{"compound": "TaNbVN3", "space_group": "Pm", "system": "+2.4% equibiaxial strain in (100), other strain components zero", "method": "r2SCAN", "density of states within about 0.4 eV of the Fermi level [states/eV per atom]": 0.111, "energy relative to the unstrained cell [meV/atom]": 29.44, "mean in-plane stress, positive in tension [GPa]": 18.73}
{"compound": "La2Ag4TlCd", "space_group": "P4/mmm", "method": "optB88-vdW", "energy of formation [eV per atom]": -0.27}
{"compound": "Pd", "space_group": "Fm-3m", "method": "LDA", "volume [Å³ per atom]": 14.2, "experimental value": "volume 14.75 Å³/atom (diffraction)"}
{"compound": "Nb2AlC MAX phase", "space_group": "P63/mmc", "method": "PBE", "density of states within about 0.2 eV of the Fermi level [states/eV per atom]": 0.404}
{"compound": "In2AuCl3", "space_group": "P-3m1", "method": "LDA (VWN)", "calculated smallest direct gap [eV]": 1.134}
{"compound": "SnPbGe2", "space_group": "Cm", "method": "PBEsol", "volume [Å³ per atom]": 29.8}
{"compound": "Ga3P2As", "space_group": "P3m1", "system": "+1.6% equibiaxial strain in (0001), other strain components zero", "method": "GLLB-SC", "calculated band gap [eV]": 1.85}
{"compound": "Pt2Ni2GeSi3", "space_group": "Pm", "system": "+0.75% strain applied along the [100] axis", "method": "PET-OMat-S (machine-learned potential)", "energy relative to the unstrained cell [meV/atom]": 0.257, "uniaxial stress, positive in tension [GPa]": 0.796}
{"compound": "BAlSb2", "space_group": "R3m", "method": "PET-MAD-S 1.6 (machine-learned potential)", "volume [Å³ per atom]": 23.6}
{"compound": "Ga3AlN3As", "space_group": "P3m1", "method": "TPSS", "remark": "doubtful: it includes the strain energy of another functional's geometry", "energy of formation [eV per atom]": -0.39}
{"compound": "Ba2SnTiO6", "space_group": "Fm-3m", "method": "MS2", "calculated smallest direct gap [eV]": 3.108}
{"compound": "Ti3TaNb4Ru8", "space_group": "P4mm", "system": "+1% biaxial strain in the (100) plane, other dimensions held", "method": "r2SCAN", "mean distance to the nearest neighbour [Å]": 2.687, "shortest distance from Nb to its first shell of neighbours [Å]": 2.705, "longest distance from Nb to its first shell of neighbours [Å]": 3.438}